MS2 predicts that CdLiCsS2 (space group No. 156) has an average volume per atom of 26.0 Å³ per atom.
SevenNet-0 (machine-learned potential) predicts that WMoN (space group C2/m) has an average volume per atom of 12.2 Å³ per atom.
r²SCAN+D3(BJ)+SOC predicts that Zr2Sb (space group No. 129) has an average volume per atom of 22.3 Å³ per atom.
r²SCAN+rVV10 gives LiInTe2 (space group P-3m1) an average volume per atom of 26.8 Å³ per atom.
r²SCAN+rVV10 predicts that quaternary Heusler SnNiCoMn (space group No. 216) has an average volume per atom of 13.6 Å³ per atom.
MACE-MPA-0 (machine-learned potential) gives ordered Mg0.25Zn0.75S0.5Se0.5 (space group No. 160) an average volume per atom of 22.8 Å³ per atom.
r²SCAN-L gives Cd3S2Te (space group No. 36) an average volume per atom of 28.5 Å³ per atom.
r²SCAN gives Cu2In2SSe3 (space group C2) an average volume per atom of 23.7 Å³ per atom.
r²SCAN+D3(BJ) gives BiSbSSe2 (space group No. 12) an average volume per atom of 27.1 Å³ per atom.
WC gives half-Heusler MgPtSb (space group F-43m) (+1% biaxial strain in the (110) plane) an average volume per atom of 21.2 Å³ per atom.
MACE-MPA-0 (machine-learned potential) gives SnAg2In2Sb (space group No. 99) an average volume per atom of 25.0 Å³ per atom.
GGA-PBEsol gives W2NbMoC2 (space group No. 6) an average volume per atom of 12.6 Å³ per atom.
optB88-vdW gives Ga2CaS2Se2 (space group No. 66) an average volume per atom of 24.1 Å³ per atom.
HSE predicts that GaAl3NbZr (space group No. 160) has an average volume per atom of 16.4 Å³ per atom.
r²SCAN predicts that trisilver phosphate (space group No. 161) has an average volume per atom of 13.7 Å³ per atom. In experiments on Ag3PO4 (P-43n), the volume is 13.68 Å³/atom (diffraction).
HSE predicts that ordered Mg0.5Zn0.5S0.75Te0.25 (space group No. 156) (at 6 GPa) has an average volume per atom of 21.6 Å³ per atom.
rigid-ion Morse (force field) gives α-PbO2-type germanium(IV) oxide an average volume per atom of 9.3 Å³ per atom. In the lab, GeO2 (P42/mnm) shows a volume of 9.23 Å³/atom (diffraction).
PET-OMat-S (machine-learned potential) predicts that TaCo2Si3 (space group No. 115) has an average volume per atom of 14.0 Å³ per atom.
r²SCAN predicts that ZrVCSi (space group P-3m1) has an average volume per atom of 13.7 Å³ per atom.
WC gives V5Ti (space group No. 10) an average volume per atom of 13.6 Å³ per atom.
SevenNet-0 (machine-learned potential) gives AlNaCs2F6 (space group No. 225) an average volume per atom of 16.7 Å³ per atom. When AlNaCs2F6 (R-3m) is measured, the volume is 16.42 Å³/atom (diffraction).
rVV10 predicts that MoWSnS6 (space group No. 8) has an average volume per atom of 20.5 Å³ per atom.
HSE predicts that La2PdCu (space group P4/mmm) has an average volume per atom of 24.9 Å³ per atom.
GGA-PBEsol predicts that LaBi2O4Br (space group P4/mmm) (+1.6% uniaxial strain along [100]) has an average volume per atom of 18.1 Å³ per atom.
CHGNet 0.3.0 (machine-learned potential) predicts that NiLa2P2 (space group No. 139) (+3% biaxial strain in the (100) plane) has an average volume per atom of 25.8 Å³ per atom.
r²SCAN+SOC predicts that PtLaGe3 (space group No. 107) (+1.5% uniaxial strain along [001]) has an average volume per atom of 20.4 Å³ per atom.
r²SCAN gives chalcopyrite ZnSiSb2 (+0.5% biaxial strain in the (100) plane) an average volume per atom of 27.6 Å³ per atom.
GGA-PBEsol gives BeNa2GeSe3S (space group No. 1) (+1.5% biaxial strain in the (001) plane) an average volume per atom of 23.3 Å³ per atom.
GGA-PBEsol predicts that Ni6VTa (space group No. 65) (+3% uniaxial strain along [100]) has an average volume per atom of 11.5 Å³ per atom.
PET-OMat-S (machine-learned potential) predicts that ordered Mg0.2Hg0.8Se0.8Te0.2 (space group No. 119) has an average volume per atom of 31.1 Å³ per atom.
DFT-LDA gives S (space group Cmme) (at 1.5 GPa) an average volume per atom of 20.2 Å³ per atom. As measured, S (Fddd) at ambient pressure has a volume of 25.78 Å³/atom (diffraction).
HSE predicts that Mg3Al (space group Pm-3m) has an average volume per atom of 21.0 Å³ per atom.